DFT results

formula & space group & system & method & remark & result & measured \\
\hline
Ba4In2O & P21/m & C substituting for O, 1 in 4 & SevenNet-l3i5 (machine-learned potential) & - & substitution energy E$_{sub}$ 6.91 eV & - \\
monoclinic V$_{2}$IrTe$_{6}$ (vanadium iridium telluride) & C2/m, no. 12 & (010) surface, 7.9 Å thin film & MACE-MPA-0 (machine-learned potential) & - & surface energy per unit area 0.56 J/m^2 & - \\
monoclinic ordered Sn$_{0.5}$Ge$_{0.5}$Te & C2, no. 5 & Te$_\text{Ge}$[0] (site 1 of 3), 36 atoms per supercell, pure elements as reference & vdW-DF-C09 & doubtful: it includes the strain energy of another functional's geometry & formation energy 0.84 eV & - \\
tetragonal hafnium silicate & I4$_{1}$/amd, no. 141 & Mg$_\text{Si}$, 1-in-6 replacement & DSH & doubtful: the run may have ended in a false, metastable or unconverged electronic or spin state & computed gap between the highest occupied and lowest unoccupied levels 0.000 eV & - \\
monoclinic intermetallic Pt$_{2}$Pd$_{4}$In & C2/m, no. 12 & - & r2SCAN & - & shortest interatomic distance 2.758 Å & - \\
tetragonal ordered Mg$_{3}$Ga$_{0.5}$Al$_{0.5}$ & P4/mmm, no. 123 & v$_\text{Al}$[0], 64 atoms per supercell, pure elements as reference & PBEsol & - & formation energy 0.89 eV & - \\
VMo2 & Cmcm & - & HSE06 & - & density of states within about 0.2 eV of the Fermi energy 0.425 states/eV per atom & - \\
orthorhombic Pt1 S1 Si1 & Pca2$_{1}$, no. 29 & - & PBEsol & - & atomic volume 16.0 Å3/atom & - \\
hexagonal C1 N3 Nb1 W3 & P$\bar{6}$m2, no. 187 & Ta$_\text{W}$, 1-in-9 replacement & r2SCAN & - & density of states within about 0.4 eV of the Fermi energy 0.315 states/eV per atom & - \\
orthorhombic InAl$_{6}$N$_{7}$ (indium aluminum nitride) & Imm2, no. 44 & - & DD-r2SCANH & - & computed width of the largest electronic gap close to E$_{F}$ 4.421 eV; computed gap between the highest occupied and lowest unoccupied levels 4.421 eV & - \\
1T-palladium disulfide & P$\bar{3}$m1, no. 164 & - & rev-vdW-DF2 & - & computed band gap 0.00 eV & PdS2 (Pbca): band gap = 0.7 eV \\
α-vanadium pentoxide & Pmmn, no. 59 & Zn$_\text{V}$, 1-in-8 replacement & LDA+U & doubtful & computed width of the largest electronic gap close to E$_{F}$ 0.994 eV & undoped V2O5 (orthorhombic, Pmmn): optical gap = 2.2 eV (single crystal, optical absorption edge) \\
Ru2CoNi & R-3m & (11-20) surface, 6.5 Å film & HSE06 & doubtful: it includes the strain energy of another functional's geometry & surface energy per unit area 2.27 J/m^2 & - \\
hexagonal intermetallic MgLaCu & P$\bar{6}$2m, no. 189 & v$_\text{La}$[0], 27-atom simulation cell & HSE06 & - & density of states within about 0.4 eV of the Fermi energy 0.722 states/eV per atom & - \\
Co$_{2}$NiSi$_{3}$ (cobalt nickel silicide) & - & (11$\bar{2}$0) slab, approx. thickness: 8 Å, orientation: {110} (parent cubic basis), substitution: Mn for outermost Co & r2SCAN-L & - & computed band gap 0.00 eV & - \\
monoclinic ScWN$_{3}$ (scandium tungsten nitride) & P2$_{1}$/m, no. 11 & (001) surface, 15.0 Å thin film & LDA & - & electron affinity 4.13 eV & - \\
tetragonal PdNi$_{2}$S$_{4}$ (palladium nickel sulfide) & I4$_{1}$/amd, no. 141 & Co$_\text{Ni}$, 1-in-8 replacement & PBEsol & - & density of states within about 0.4 eV of the Fermi energy 0.507 states/eV per atom & - \\
orthorhombic Ca$_{2}$Ir$_{5}$B$_{4}$ (calcium iridium boride) & Fmmm, no. 69 & v$_\text{Ir}$[0] (site 3 of 3), 44-atom simulation cell & r2SCAN+SOC & - & density of states within about 0.4 eV of the Fermi energy 0.308 states/eV per atom & - \\
monoclinic Hf3 S2 Se6 Ta1 & P2/m, no. 10 & - & r2SCAN+rVV10 & - & computed band gap 0.00 eV & - \\
orthorhombic intermetallic Y$_{5}$Rh$_{2}$Pd & Fmmm, no. 69 & Rh$_\text{i}$[0], 32 atoms per supercell, pure elements as reference & HSE06 & doubtful: it includes the strain energy of another functional's geometry & formation energy -0.84 eV & - \\
BiSbO3 & P21 & - & SevenNet-0 (machine-learned potential) & - & G$_{Hill}$ 14.91 GPa; Hill Young's modulus E$_{H}$ 36.97 GPa; ω$_{max}$(Γ) of the simulation cell 553.7 cm-1; Poisson's ratio (Hill) 0.240; longitudinal sound velocity v$_{l}$ (polycrystalline) 2.438 km s⁻¹; transverse wave speed c$_{T}$ in a polycrystalline solid 1.426 km s⁻¹ & - \\
tetragonal intermetallic CrNi$_{9}$Cu$_{2}$ & P4/mmm, no. 123 & Cr$_\text{Ni}$[0] (site 3 of 4), 48 atoms per supercell, pure elements as reference & PBEsol & - & formation energy 0.35 eV & - \\
MgO8Cl2 & P21/c & - & HSEsol & - & computed width of the largest electronic gap close to E$_{F}$ 8.135 eV; computed gap between the highest occupied and lowest unoccupied levels 8.135 eV & - \\
rhombohedral Ag4 Al3 Ba4 Ga1 Mg4 & R3m, no. 160 & - & PBEsol & - & atomic volume 28.1 Å3/atom & - \\
PdCoO$_{2}$ delafossite & - & C$_\text{O}$, 1-in-14 replacement & r2SCAN & - & substitution energy E$_{sub}$ 4.60 eV & - \\
hexagonal Hf$_{4}$CrN$_{3}$ (hafnium chromium nitride) & P6$_{3}$/mmc, no. 194 & Ti$_\text{Hf}$ (3-fold site), doped with 12.5% titanium & PBEsol & - & density of states within about 0.4 eV of the Fermi energy 0.515 states/eV per atom; spin polarization near the Fermi level 4.58 %; net spin magnetization integrated over the cell 4.896 μB; largest local magnetic moment (spin contribution) 2.494 μB & - \\
monoclinic Al1 Ga3 In2 P4 Sb2 & Cm, no. 8 & - & GW (G0W0 from HSE06) & - & computed band gap 0.78 eV & - \\
orthorhombic copper(III) oxide(110) & Fdd2, no. 43 & 3.7 Å thin film & mBEEF & - & ionization potential 6.85 eV & - \\
rock salt americium phosphide(110) & - & 8.0 Å thin film & HSE06 & - & density of states within about 0.2 eV of the Fermi energy 0.433 states/eV per atom; spin polarization near the Fermi level 100 %; largest local magnetic moment (spin contribution) 5.982 μB & - \\
MgCd2ZnS4 & I-4 & neutral Zn-on-Mg antisite, 32-atom cell, from the pure elements & r2SCAN+D4 & doubtful: it includes the strain energy of another functional's geometry & formation energy 1.44 eV & - \\
Nb5Si3 & Fmmm & Mn substituting for Si (site 2 of 3), 1 in 12 & MACE-MPA-0 (machine-learned potential) & - & substitution energy E$_{sub}$ 2.04 eV & - \\
tetragonal intermetallic V$_{2}$In & I4/mmm, no. 139 & - & PBEsol & - & K$_{0}$ 147 GPa & - \\